Computed values

Ag3Zn8 (space group C2/m) was studied in HSE06 hybrid DFT, where its cell volume per atom equals 15 Å3/atom.
When AlCu (C2/m) is measured, the volume is 14.03 Å³/atom (diffraction). η2-AlCu (space group C2/m) was studied in SevenNet-0 (machine-learned potential), where its cell volume per atom equals 14 Å3/atom.
LaMn2Sn2 (space group I4/mmm, no. 139) was studied in r2SCAN meta-GGA, where its cell volume per atom equals 24 Å3/atom.
Within DFT (PBEsol), Zr2TiV6Mn3 (space group Immm, no. 71) (-1% axial strain in the [001] direction) is found to have a cell volume per atom of 14 Å3/atom.
Within SevenNet-0 (machine-learned potential), NaAgF3 (space group Pm-3m, no. 221) is found to have a cell volume per atom of 16 Å3/atom.
ScCd2Zn (space group Fm-3m) was studied in DFT (PBEsol), where its cell volume per atom equals 19 Å3/atom.
RhNiCuAl2 (space group P3m1) (at 3 GPa) was studied in PET-OMat-S (machine-learned potential), where its cell volume per atom equals 14 Å3/atom.
When unstrained FeGe (P213) is measured, the volume is 12.89 Å³/atom (diffraction). hexagonal iron germanide (space group P6/mmm, no. 191) (+0.8% axial strain in the [11-20] direction) was studied in r2SCAN meta-GGA (remark: doubtful), where its cell volume per atom equals 15 Å3/atom.
Measurements on NpRu2Si2 (I4/mmm) find a volume of 16.33 Å³/atom (diffraction). NpRu2Si2 (space group I4/mmm, no. 139) was studied in MACE-MPA-0 (machine-learned potential), where its cell volume per atom equals 17 Å3/atom.
ordered NaBa0.5Sr0.5BO3 (space group Cm, no. 8) was studied in SevenNet-l3i5 (machine-learned potential), where its cell volume per atom equals 13 Å3/atom.
Co4PtNi3 (space group C2/m, no. 12) was studied in EAM (force field), where its cell volume per atom equals 11 Å3/atom.
Within r2SCAN+rVV10, Mn4Ni5 (space group I4/mmm, no. 139) (remark: not the ground state) is found to have a cell volume per atom of 12 Å3/atom.
POCl3 (space group Pmn21, no. 31) (under 3 GPa pressure) was studied in r2SCAN+D3(BJ), where its cell volume per atom equals 22 Å3/atom.
Within PET-OMat-S (machine-learned potential), SnPb2TeO4Br2 (space group Amm2, no. 38) (-2.4% isotropic strain within the (100) plane) is found to have a cell volume per atom of 20 Å3/atom.
Pb3SeO6 (space group R-3, no. 148) was studied in DFT (PBEsol) (remark: doubtful: two programs disagree under PBEsol), where its cell volume per atom equals 14 Å3/atom.
Within DFT (PBEsol), Ag2PbSnO4 (space group P-6m2, no. 187) is found to have a cell volume per atom of 16 Å3/atom.
Within DFT-LDA, VPtGe (space group P21/m) is found to have a cell volume per atom of 14 Å3/atom.
Ta2IrAl5 (space group C2/m, no. 12) was studied in HSE06 hybrid DFT, where its cell volume per atom equals 16 Å3/atom.
Zr2NiS4 (space group Cm, no. 8) (-3% axial strain in the [010] direction) was studied in SevenNet-0 (machine-learned potential), where its cell volume per atom equals 19 Å3/atom.
Nb3Ru4Cu (space group I4/mmm, no. 139) was studied in DFT (PBEsol), where its cell volume per atom equals 15 Å3/atom.
CsYS2 (space group R-3m, no. 166) was studied in r2SCAN meta-GGA, where its cell volume per atom equals 29 Å3/atom.
Within HSE06 hybrid DFT, Y2Au5P2 (space group P4/mmm, no. 123) is found to have a cell volume per atom of 19 Å3/atom.
Within PET-MAD-S 1.6 (machine-learned potential), K3BAs2 (space group C2/c, no. 15) is found to have a cell volume per atom of 31 Å3/atom.
Experimentally, KNbO3 (P4mm) at ambient pressure has a volume of 12.98 Å³/atom (diffraction). cubic potassium niobate (under 16 GPa pressure) was studied in LAK, where its cell volume per atom equals 12 Å3/atom.